Simulation summary

Within GGA-PBE, an In atom occupying a Si lattice site in Ti3C2Si MAX phase (1 in 8) is found to have a unit-cell edge length a of 3.083 Å, a c-axis length of 17.89 Å, an avg. dopant–NN distance (6 neighbors) of 2.818 Å and a change in average atomic volume of 1.462 %.
A P atom occupying a S lattice site in orthorhombic SiS2 (Ibam) (1 in 24) was studied in PBE+D3(BJ), where its unit-cell edge length a equals 5.276 Å, its lattice parameter b equals 9.715 Å, its c-axis length equals 5.526 Å, its avg. dopant–NN distance (2 neighbors) equals 2.236 Å and its change in average atomic volume equals -0.413 %.
Within PBE+D3(BJ), an I atom occupying a Se lattice site (site 1 of 3) in Ga3InSe3S (P3m1) (1 in 12) is found to have a unit-cell edge length a of 3.828 Å, a c-axis length of 16.08 Å, an avg. dopant–NN distance (3 neighbors) of 2.783 Å and a change in average atomic volume of 1.529 %.
BaSrTi2O6 (P4mm) was studied in GGA-PBE, where its unit-cell edge length a equals 3.967 Å and its c-axis length equals 8.195 Å.
1T-PtS2 (P-3m1) was studied in rev-vdW-DF2, where its unit-cell edge length a equals 3.587 Å, its c-axis length equals 4.882 Å, its mass per unit volume equals 7.912 g/cm3, its avg. NN distance rNN equals 2.404 Å and its average layer spacing d_avg equals 4.882 Å. In the lab, it shows a = 3.54, c = 5.02 Å (CdI2 type (C6)) and a density of 7.66 g/cm³ (298 K).
TaTiW2 (P2/m) was studied in GGA-PBEsol, where its unit-cell edge length a equals 2.773 Å, its lattice parameter b equals 4.475 Å, its c-axis length equals 5.263 Å and its angle β between the conventional lattice vectors a and c equals 99.66 degrees.
Within GGA-PBEsol, a Re atom occupying a Nb lattice site in rhombohedral NbKO3 (1 in 7) is found to have a unit-cell edge length a of 5.615 Å, a c-axis length of 6.883 Å, an avg. dopant–NN distance (6 neighbors) of 1.922 Å and a change in average atomic volume of -2.271 %.
A Sb atom occupying a Re lattice site in ReMoS2Te2 (Imm2) (1 in 4) was studied in r²SCAN, where its unit-cell edge length a equals 7.508 Å, its lattice parameter b equals 7.330 Å, its c-axis length equals 10.34 Å, its avg. dopant–NN distance (3 neighbors) equals 2.707 Å and its change in average atomic volume equals 6.618 %.
Within GGA-PBEsol, PtRb2I6 (Fm-3m) is found to have a unit-cell edge length a of 11.14 Å. In experiments on it, a = 11.217 Å (diffraction).
A C atom occupying a N lattice site (site 2 of 4) in α-Si3N4 (1 in 16) was studied in GGA-PBE, where its unit-cell edge length a equals 7.903 Å, its c-axis length equals 5.600 Å, its avg. dopant–NN distance (3 neighbors) equals 1.822 Å and its change in average atomic volume equals 1.151 %.
AlInN2 (P3m1) was studied in PBE+D3(BJ), where its unit-cell edge length a equals 3.048 Å and its c-axis length equals 15.96 Å.
A Mo atom occupying a Sb lattice site in KSbO3 (R-3) (1 in 8) was studied in GGA-PBE, where its unit-cell edge length a equals 5.493 Å, its c-axis length equals 18.46 Å, its avg. dopant–NN distance (6 neighbors) equals 1.982 Å and its change in average atomic volume equals -0.196 %.